Simulation summary

pretulite (ScPO4)
functional: r2SCAN
V/N: 10.5 Å³ per atom
observed: volume = 10.43 Å³/atom (diffraction)

ordered Y2PTe0.25Se0.75 (space group Imm2), at 1 GPa
functional: r2SCAN
V/N: 24.0 Å³ per atom

ordered Cd0.375Zn0.625Se0.5Te0.5 (space group R3m)
functional: PBEsol
V/N: 27.3 Å³ per atom

CaBi2TiO6 (space group R3), at 16 GPa
functional: SevenNet-l3i5 (machine-learned potential)
V/N: 12.5 Å³ per atom

2H Cu3Al martensite
functional: EAM (force field)
remark: doubtful: it relaxed to a cell whose proportions differ from the given one's by over 8%
V/N: 13.2 Å³ per atom

MoPt5 (space group P4/mmm)
functional: r2SCAN
V/N: 15.3 Å³ per atom

Ru, +1.6% biaxial strain parallel to (0001)
functional: LDA
V/N: 13.3 Å³ per atom
observed: unstrained Ru (P63/mmc): volume = 13.55 Å³/atom (diffraction)

Mn3FePdNi3 (space group P4mm)
functional: PBEsol
V/N: 12.2 Å³ per atom

Y2Ni4AlSi3 (space group P-4m2)
functional: r²SCAN-L
V/N: 15.0 Å³ per atom

tetragonal TiIr, ε_[110] = +0.8%, uniaxial
functional: SevenNet-0 (machine-learned potential)
V/N: 15.2 Å³ per atom
observed: unstrained TiIr (P4/mmm): volume = 15.21 Å³/atom (diffraction)

Ti3Zn (space group I4/mmm)
functional: PBEsol
V/N: 15.5 Å³ per atom

Ru3Sn4 (space group R-3m)
functional: SevenNet-l3i5 (machine-learned potential)
V/N: 19.4 Å³ per atom